With ωB97X, we obtain for pyrite-type SiO2 a calculated lowest direct bandgap of 12.10 eV. As measured, SiO2 (P42/mnm) has an optical gap of 8.75 eV (single crystal, 290 K, optical absorption threshold).

With PET-OMat-S (machine-learned potential), we obtain for Al4CuNi3 (Pmmm, orthorhombic) (remark: without LO-TO splitting) a maximum zone-center phonon frequency (no LO-TO splitting) of 343 1/cm.

With SevenNet-0 (machine-learned potential), we obtain for Hf3S (P6322) (remark: doubtful: it relaxed to a cell whose proportions differ from the given one's by over 8%) a second-order elastic constant C11 of 115.3 GPa, a second-order elastic constant C12 of 142.3 GPa, a second-order elastic constant C13 of 112.8 GPa, a second-order elastic constant C33 of 195.8 GPa and a second-order elastic constant C44 of 19.81 GPa.

Calculations on Ga6InP6Sb (R3m) with DFT (PBEsol) yield a cell volume per atom of 22.0 Å³/atom.